Calculations on TlScF6 (R-3, #148) with HSE06 (remark: doubtful: it relaxed to a cell whose proportions differ from the given one's by over 8%) yield a mean atomic volume of 17.2 Å³ per atom.
With DD-RSH-CAM, we obtain for SnH8 (I-4m2, #119) (at 1 GPa) a calculated electronic band gap of 8.60 eV.
With PBEsol, we obtain for Ce3FeSn (Pm-3m, #221) a density of electronic states g(E) within roughly 0.2 eV on either side of the Fermi level of 3.558 states/eV per atom, a spin polarization P close to the Fermi level of 42.25 % and a max. atomic spin moment ms of 0.344 μ_B.
Calculations on Mn2FeCo4Ni5 (Pmm2, #25) with PBEsol+DMFT yield a largest persistent d-electron local moment in the paramagnet of 3.099 μ_B and an instantaneous d-shell moment (maximum over sites) of 3.375 μ_B.
Calculations on Sr3HfFe2O9 (P4/mmm, #123) with SevenNet-l3i5 (machine-learned potential) yield an elastic tensor component C44 of 68.47 GPa, a ν_VRH of 0.275, a longitudinal sound velocity vl (polycrystalline) of 6.271 km s⁻¹, a shear sound speed (polycrystalline) of 3.494 km s⁻¹ and a ΘD (elastic) of 494.4 K.
With PET-MAD-S 1.6 (machine-learned potential), we obtain for Ge4SiC (P3m1, #156) (-2% biaxial strain in the (0001) plane) a mean atomic volume of 17.8 Å³ per atom.
Calculations on LaAg3Sb2 (P-3m1) with B3LYP (remark: doubtful) yield a calculated min. direct gap of 1.125 eV.
Calculations on Al4BSb5 (I-4m2, #119) with r2SCAN yield an effective mass of electrons of 0.16 m0.
Calculations on Sr3MnFeO7 (I4mm, #107) with PBEsol yield a magnetic moment per atom of 0.54 μB/atom.
Calculations on PtCo4In (P-6m2, #187) with MACE-MPA-0 (machine-learned potential) yield a compression modulus of 181 GPa.
Calculations on FeGeAl (I4mm, #107) with WC yield a density of electronic states g(E) within roughly 0.2 eV on either side of the Fermi level of 0.274 states/eV per atom, a mean Fermi velocity ⟨vF⟩ of 4.236 10⁵ m/s, a spin polarization P close to the Fermi level of 56.70 % and a max. atomic spin moment ms of 1.110 μ_B.
With PBEsol+DMFT, we obtain for CaCoF5 (C2/m, #12) a largest persistent d-electron local moment in the paramagnet of 3.804 μ_B and an instantaneous d-shell moment (maximum over sites) of 3.826 μ_B.
Calculations on Ta5Rh (Cmmm, #65) (+3% uniaxial strain along [100], other dimensions held) with r2SCAN yield a strain energy per atom of 13.79 meV per atom and a uniaxial stress (tension positive) of 8.321 GPa.
Calculations on W2MoSe4Te2 (P3m1, #156) (-0.75% biaxial strain in the (0001) plane) with rev-vdW-DF2 yield a directionally averaged hole effective mass (harmonic mean) of 0.692 m0, a strain energy per atom of 1.657 meV per atom and a direction-averaged in-plane stress σip (positive for tension) of -1.492 GPa.
With PET-OMAD-S (machine-learned potential), we obtain for CaGeO3 wollastonite (+2.4% biaxial strain in the (001) plane) a mean atomic volume of 14.8 Å³ per atom. Experimentally, unstrained CaGeO3 (P-1) has a volume of 14.31 Å³/atom (diffraction).
With MS-PBEl, we obtain for Mn2Pd3Ge (P-3m1) (at 6 GPa) a density of electronic states g(E) within roughly 0.2 eV on either side of the Fermi level of 0.405 states/eV per atom, a spin polarization P close to the Fermi level of -9.83 % and a max. atomic spin moment ms of 4.048 μ_B.
Calculations on Pd5S (C2/m, #12) with PBEsol (remark: without LO-TO splitting) yield a highest optical phonon frequency at Γ of 328 cm-1.
Calculations on Y3Co7Cu2 (R-3m, #166) with r2SCAN yield a ΔEf of -0.14 eV per atom.
With PBEsol, we obtain for KAgC2N2 (R-3m, #166) (-2% uniaxial strain along [1-100]) a strain energy per atom of 0.257 meV per atom and a uniaxial stress (tension positive) of -0.123 GPa.
Calculations on Rh2O3(II)-type Fe2O3 (Pbcn, #60) (-1.5% biaxial strain in the (100) plane) with rigid-ion Morse (force field) yield a strain energy per atom of 6.033 meV per atom and a direction-averaged in-plane stress σip (positive for tension) of -7.075 GPa.
Calculations on TiInBr6 (R-3, #148) with PBEsol yield a mean atomic volume of 27.6 Å³ per atom.
With HSE06, we obtain for Na3CrH6 (C2/m) a magnetic moment per atom of 0.30 μB/atom.
With LDA, we obtain for Ag3NbSeTe3 (Ima2) (Cm order with 42% unlike pairs) a calculated electronic band gap of 1.05 eV.
Calculations on Y2WCo2 (Immm) with PET-OMat-S (machine-learned potential) yield a VRH shear modulus G of 36.55 GPa, a VRH Young's modulus of 98.65 GPa, a ν_VRH of 0.350, a longitudinal sound velocity vl (polycrystalline) of 4.324 km s⁻¹, a shear sound speed (polycrystalline) of 2.079 km s⁻¹ and a ΘD (elastic) of 261.6 K.